First-principles data

GeCl2Br2 (C2/c) (at 1.5 GPa) was studied in PET-OMat-S+D3(BJ) (machine-learned potential), where its volume equals 28 Å³/atom.
Within r2SCAN, HfZrSiGe (P2_1/m) is found to have a density of states within about 0.2 eV of the Fermi level of 0.286 states/eV per atom.
Within vdW-DF-cx, Ca3YNP2 (Immm) ([001] axis strained uniaxially by -0.75%) is found to have a theoretical smallest direct gap of 0.818 eV.
Within HSE12s, GdC2 (C2/c) is found to have a theoretical band gap of 0.0 eV.
Within HSE06, AuAg2In4 (C2/m) is found to have a volume of 23 Å³/atom.
Within r2SCAN, LaCe2SnO (P4/mmm) (remark: doubtful) is found to have a shear modulus (Hill average) of 34.68 GPa, a Young's modulus (Hill average) of 89.11 GPa, an elastic constant C11 of 122.0 GPa, an elastic constant C12 of 37.42 GPa, an elastic constant C13 of 45.77 GPa and an elastic constant C33 of 119.4 GPa.
Zr2PtNi3Si4 (P-4m2) was studied in HISS+SOC, where its theoretical band gap equals 0.0 eV.
Eu2BiSb2 (Immm) was studied in PBEsol, where its longest distance from Eu to its first shell of neighbours equals 3.362 Å.
Within SOGGA11, Ga8AsP3Sb4 (C2) (on the lattice of Al8AsP3Sb4) is found to have a hole mass (harmonic mean over directions) of 0.132 m_e.
Cs2YScSe4 (P-3m1) (in the unit cell of Cs2YScS4) was studied in vdW-DF3-opt2, where its electron effective mass equals 0.48 m_e.
KLaSn2O6 (P4/mmm) was studied in BLYP (remark: doubtful: it includes the strain energy of another functional's geometry), where its formation energy equals -2.0 eV/atom.
Be2Hf (P6/mmm) ([11-20] axis strained uniaxially by +0.75%) was studied in LDA, where its theoretical band gap equals 0.0 eV.
Ar (Fm-3m) (at 2 GPa) was studied in LDA (remark: doubtful: it includes the strain energy of another functional's geometry), where its enthalpy relative to the bcc structure equals -11.89 meV/atom.
Within r2SCAN, MnAuLi (I4mm) (FM configuration) is found to have a magnetic moment of 1.4 μB/atom.
SrCaIrPtSn4 (Amm2) (-0.5% (001) biaxial strain) was studied in r2SCAN, where its theoretical band gap equals 0.0 eV.
TaV6 (I4/mmm) (in the unit cell of TaNb6) was studied in PET-MAD-S 1.6 (machine-learned potential), where its shear modulus (Hill average) equals 19.32 GPa, its Young's modulus (Hill average) equals 52.67 GPa, its elastic constant C11 equals 95.17 GPa, its elastic constant C12 equals 50.25 GPa, its elastic constant C13 equals 47.57 GPa and its elastic constant C33 equals 96.05 GPa.
Within r2SCAN+rVV10, C12H12N2S2 (P-1) (at 3 GPa) is found to have a theoretical band gap of 2.4 eV.
Within GFN1-xTB (tight binding), Ir7Cd (Fm-3m) is found to have a shear modulus (Hill average) of 95.25 GPa, a Young's modulus (Hill average) of 245.2 GPa, an elastic constant C11 of 277.2 GPa, an elastic constant C12 of 149.3 GPa, an elastic constant C44 of 124.4 GPa and a Poisson's ratio (Hill average) of 0.287.
ScCuTe2 (R-3m) was studied in PBEsol, where its formation energy equals -0.6 eV/atom.
Within r2SCAN, V5Pd (C2/m) (-1.5% biaxial strain in the (001) plane) is found to have a density of states within about 0.2 eV of the Fermi level of 0.819 states/eV per atom, an energy relative to the unstrained cell of 6.046 meV/atom and a mean in-plane stress, positive in tension of -4.960 GPa.
Within PBEsol, IrNi5 (P-62m) (-0.75% biaxial strain in the (0001) plane) is found to have an energy relative to the unstrained cell of 1.760 meV/atom and a mean in-plane stress, positive in tension of -3.500 GPa.
Within r2SCAN+SOC, Nb10Mo (C2/m) (at 4 GPa) is found to have a density of states within about 0.4 eV of the Fermi level of 1.230 states/eV per atom.
Rb2AgCrI6 (P-3m1) (spins antiparallel between neighbouring (10-10) planes) was studied in r2SCAN, where its magnetic moment equals 0.0 μB/atom.
Within LDA, RbAuCl4 (C2/c) (remark: doubtful: it includes the strain energy of another functional's geometry) is found to have a formation energy of -1.1 eV/atom. As measured, RbAuCl4 (C2/c) has a formation enthalpy of -614 kJ/mol (isoperibol solution calorimetry).